We ran PBEsol on hexagonal LuGaO₃ [P6₃/mmc] and found that its ΔH_f is -2.91 eV/atom.

We ran PBE+D3(BJ) on monoclinic InVSe₄ [P2/m] and found that its lattice constant a is 5.622 Å, its lattice constant b is 3.491 Å, its c-axis length is 6.739 Å, its density ρ is 6.058 g/cm3, its mean nearest-neighbour (NN) spacing is 2.529 Å and its cell angle beta (conventional cell) is 93.28 deg.

We ran SevenNet-0 (machine-learned potential) on orthorhombic PtGe₂ [Pnnm] and found that its mean atomic volume is 18.4 A^3/atom. Experiment gives it a volume of 17.39 Å³/atom (diffraction).

When a sheet of HfTiS2Se2 [Pm] (2 layers) is calculated with PBE+D3(BJ) (remark: doubtful), the density of states within about 0.2 eV of the Fermi energy is 0.118 states/eV per atom.

We ran PBEsol on the (11-20) surface of Y2Sc2Si3 [P-6m2] (7.1 Å film) and found that its surface formation energy is 1.16 J m⁻².

We ran PBEsol on tetragonal LaCu₂Si₂ [I4/mmm] and found that its lattice constant a is 4.119 Å, its c-axis length is 9.838 Å, its density ρ is 6.410 g/cm3, its mean nearest-neighbour (NN) spacing is 2.557 Å and its closest atom–atom distance is 2.408 Å. When LaCu2Si2 (I4/mmm) is measured, a = 4.152, c = 9.932 Å (ThCr2Si2 type, powder, 300 K, X-ray diffraction).

We ran PET-OMat-S+D3(BJ) (machine-learned potential) on magnesium on the indium site in rhombohedral ordered In₀.₅Al₁.₅O₃ [R3] (1 out of 4) and found that its substitution energy is -1.75 eV.

We ran PBE on titanium on the tantalum site in tetragonal TaIrCo₂ [P4/mmm] (12.5% Ti substitution) and found that its density of states within about 0.4 eV of the Fermi energy is 0.849 states/eV per atom.

We ran PBEsol on neutral antisite titanium on the zirconium sublattice in orthorhombic ZrTi₂H₃ [Ama2] (24-atom simulation cell) and found that its density of states within about 0.4 eV of the Fermi energy is 0.663 states/eV per atom.

When the (110) facet of orthorhombic TiSnSe₄ [Imma] (10.6 Å thick layer) is calculated with PBE, the mean nearest-neighbour (NN) spacing is 2.539 Å, the film thickness (nucleus to nucleus) is 8.843 Å and the closest atom–atom distance is 2.418 Å.

We ran r2SCAN on Sn2Te2SSe [Cm] (remark: doubtful: it includes the strain energy of another functional's geometry) and found that its energy relative to the composition-weighted average of Sn₂S₃Se and Sn₂Te₃Se in their Cm forms is 38.53 meV/atom.

We ran r2SCAN on NbMoN2 [P-6m2] and found that its density of states within about 0.4 eV of the Fermi energy is 0.399 states/eV per atom.

We ran LDA on a neutral germanium vacancy in orthorhombic ordered PtGe₀.₅Si₀.₅ [Pmc2₁] (32-atom simulation cell) and found that its density of states within about 0.4 eV of the Fermi energy is 0.246 states/eV per atom.

We ran LAK on the (010) facet of monoclinic CaMgC₄ [Cm] (7.4 Å thick layer) and found that its CBM depth below vacuum is 2.97 eV.

We ran PET-MAD-S 1.6 (machine-learned potential) on the (11-20) surface of InAlN2 [P3m1] (5.0 Å film) and found that its surface formation energy is 1.68 J m⁻².

When InGaP2 [P3m1] is calculated with HSE06, the computed E_gap is 1.45 eV. In the lab, Ga0.5In0.5P (alloy, F-43m) shows a band gap of 1.9 eV (298 K, direct, random alloy (disordered Ga/In)).

We ran TPSS on trigonal ordered ZnSe₀.₅Te₀.₅ [P3m1] and found that its hole effective mass (harmonic mean over directions) is 0.234 m_e.

When indium on the magnesium site in tetragonal KMgScN₂ [P4̄m2] (1 out of 8) is calculated with PBEsol, the lattice constant a is 3.924 Å, the c-axis length is 6.287 Å, the average bond length at the dopant site (4 nearest neighbors) is 2.191 Å and the relative change in volume per atom is 2.712 %.

We ran PET-OMat-S (machine-learned potential) on ZrVNi4 [C2/m] and found that its mean atomic volume is 13.0 A^3/atom.

When antimony on the sulfur site in tungstenite (WS₂) [P6₃/mmc] (1-in-16 doping, with +2.4% equibiaxial strain parallel to (0001)) is calculated with PBE+D3(BJ), the substitution energy is 2.68 eV.

When the (110) facet of orthorhombic ThCoGa₄ [Cmcm] (4.0 Å thick layer) is calculated with r2SCAN, the surface formation energy is 1.29 J m⁻².

We ran r2SCAN on the (112̄0) facet of WC-type MoP (9.6 Å thick layer) and found that its surface formation energy is 2.60 J m⁻².

We ran PBE on a neutral carbon vacancy in rhombohedral In₂CTe [R3m] (28-atom simulation cell) and found that its mean outward relaxation of the nearest neighbours around the defect is 0.102 Å and its maximum displacement of a host atom from its unrelaxed position is 0.889 Å.

We ran r2SCAN on Au substituting for Ir (site 2 of 2) in VIr3 [I4/mmm] (1 in 24) and found that its substitution energy is 1.20 eV.